When Cu3Au-type Ni$_{3}$Mn (lattice fixed to that of Ni$_{3}$Pd) is calculated with DFT-r2SCAN (remark: without LO-TO splitting), the maximum zone-center phonon frequency (no LO-TO splitting) is 269 cm⁻¹.
We ran DD-RSH-CAM on Cu2B2S3Se in C2 (+2% biaxial strain in the (001) plane, other dimensions held) and found that its computed minimum direct band gap is 3.031 eV.
When trigonal Pb$_{2}$CoZnO$_{2}$Se$_{2}$ in P3m1, No. 156 is calculated with DFT-r2SCAN (remark: not the ground state), the V/N is 20.6 Å3/atom.
When tetragonal CaPt$_{2}$B$_{2}$C in I4/mmm, No. 139 is calculated with DFT-r2SCAN, the basal-plane ρ$_{e}$-ph at 300 K is 16.14 μΩ·cm, the c-axis resistivity due to electron-phonon scattering at 300 K is 17.33 μΩ·cm, the electron-phonon interaction constant lambda is 0.225 and the electron mean free path λ (300 K) is 19.25 nm.
We ran DFT-r2SCAN on rhombohedral CdInSbSe in R3m, No. 160 (lattice fixed to that of CdInAsSe) and found that its avg. NN distance r$_{NN}$ is 2.618 Å and its average distance from the Sb site to its 4 nearest neighbors is 2.689 Å.
We ran DFT-r2SCAN on tetragonal SrMgO$_{2}$ in P4/nmm, No. 129 and found that its formation enthalpy is -2.92 eV atom⁻¹.
We ran DFT (LDA) on rhombohedral Sr$_{3}$W$_{2}$O$_{9}$ in R$\bar{3}$m, No. 166 and found that its conduction-band effective mass is 0.71 m₀.
We ran DFT (LDA) on rhombohedral Al$_{4}$Sb$_{3}$As in R$\bar{3}$m, No. 166 and found that its V/N is 21.4 Å3/atom.
We ran r2SCAN+SOC on tetragonal Zr$_{3}$Pd$_{4}$Bi$_{2}$As$_{2}$ in I$\bar{4}$2m, No. 121 and found that its formation enthalpy is -0.65 eV atom⁻¹.
When monoclinic CaTlI$_{3}$ in P2$_{1}$/m, No. 11 is calculated with r2SCAN+rVV10, the a-axis length is 9.198 Å, the unit-cell edge length b is 4.588 Å, the length of lattice vector c is 9.749 Å, the crystal density is 5.078 g/cm³, the avg. NN distance r$_{NN}$ is 3.147 Å and the angle between the a and c axes of the conventional cell is 96.39 °.
We ran DFT-HSE06 on orthorhombic HfNbC$_{2}$ in Pmmn, No. 59 and found that its D(E) averaged from about 0.2 eV below to about 0.2 eV above E$_{F}$ is 0.242 states/eV per atom.
When tetragonal Si$_{2}$CGe in P$\bar{4}$m2, No. 115 ([100] axis strained by -1.5%, remaining dimensions unchanged) is calculated with optB88-vdW, the D(E) averaged from about 0.2 eV below to about 0.2 eV above E$_{F}$ is 0.059 states/eV per atom.
When orthorhombic La$_{2}$NiZn in Amm2, No. 38 (ε$_{biax}$ = +3% in the (001) plane, all other strains zero) is calculated with DFT-r2SCAN, the avg. NN distance r$_{NN}$ is 2.802 Å, the minimum first-shell coordination distance d$_{min}$ of Ni is 2.666 Å and the distance from nickel to the furthest atom in its first coordination sphere is 3.272 Å.
In the lab, SnS (Pnma) shows a smallest direct gap of 1.39 eV (alpha-SnS, orthorhombic Pnma, single crystal, 27 K, spectroscopic ellipsometry). We ran GW (G0W0 from r2SCAN) on herzenbergite (SnS) and found that its computed minimum direct band gap is 1.824 eV.
As measured, unstrained CaF2 (Fm-3m) has a smallest direct gap of 12.1 eV (far-UV reflectance). We ran evGW0@r2SCAN on fluorite CaF$_{2}$ ([111] axis strained by -2.25%, remaining dimensions unchanged) and found that its computed minimum direct band gap is 11.70 eV.
When orthorhombic TiV$_{2}$Sb in Ama2, No. 40 is calculated with DFT-PBEsol, the V/N is 15.3 Å3/atom.
When monoclinic Sr$_{2}$SnSi$_{2}$ in P2/m, No. 10 is calculated with DFT-PBEsol, the V/N is 26.0 Å3/atom.
When orthorhombic KScZr$_{2}$O$_{6}$ in Imm2, No. 44 is calculated with DD-r2SCANH, the computed E$_{gap}$ is 6.23 eV.
We ran DFT-HSE06 on trigonal Al$_{3}$BP$_{3}$Sb in P3m1, No. 156 (pressurized to 4 GPa) and found that its V/N is 19.3 Å3/atom.
When tetragonal TiNi$_{2}$Si$_{2}$ in I4/mmm, No. 139 is calculated with HSEsol, the computed E$_{gap}$ is 0.00 eV.
We ran rev-vdW-DF2 on monoclinic PdPtAuCu$_{2}$ in Cm, No. 8 and found that its D(E) averaged from about 0.4 eV below to about 0.4 eV above E$_{F}$ is 0.622 states/eV per atom and its formation energy referenced to the C2/m phases of Pd$_{2}$AuCu$_{2}$ and Pt$_{2}$AuCu$_{2}$ is -0.272 meV/atom.
When trigonal Sr$_{3}$SSe$_{2}$ in P$\bar{3}$m1, No. 164 (ε_[1$\bar{1}$00] = -0.5%, uniaxial) is calculated with optB86b-vdW, the V/N is 29.2 Å3/atom.
We ran vdW-DF2 on Pb2CuO2F2 in I4/mmm and found that its D(E) averaged from about 0.2 eV below to about 0.2 eV above E$_{F}$ is 0.130 states/eV per atom.
We ran r2SCAN-L on trigonal Ta$_{2}$NbSi$_{3}$C$_{6}$ in P3m1, No. 156 and found that its formation enthalpy is -0.02 eV atom⁻¹.
When tetragonal CuNi$_{4}$Zn$_{5}$ in P4/mmm, No. 123 is calculated with MACE-MPA-0 (machine-learned potential), the V/N is 12.3 Å3/atom.
When Ca3AuN in Pm-3m (+2.4% uniaxial strain along [001]) is calculated with PET-MAD-S 1.6 (machine-learned potential), the lowest zone-center optical phonon frequency (negative if imaginary) is 60.31 cm⁻¹.
When tetragonal CoNiHg$_{2}$ in P4/mmm, No. 123 is calculated with DFT-HSE06, the computed E$_{gap}$ is 0.00 eV.
When orthorhombic PbSi$_{7}$ in Cmm2, No. 35 is calculated with DFT-PBEsol, the V/N is 23.3 Å3/atom.
We ran DFT-HSE06 on hexagonal Hf$_{4}$CuC$_{2}$S in P$\bar{6}$m2, No. 187 and found that its computed E$_{gap}$ is 0.00 eV.
When tetragonal TaNbPd$_{2}$ in P4/mmm, No. 123 is calculated with HSE12s (remark: doubtful), the average Fermi velocity is 5.205 10⁵ m/s.
When tetragonal TaW$_{2}$Ru$_{2}$ in I4/mmm, No. 139 is calculated with r2SCAN+SOC, the formation enthalpy is 0.11 eV atom⁻¹.
When ε-Cu3Sn in Pmmn (+4.5% shear strain between [010] and [100]) is calculated with DFT-r2SCAN (remark: without LO-TO splitting), the maximum zone-center phonon frequency (no LO-TO splitting) is 223 cm⁻¹.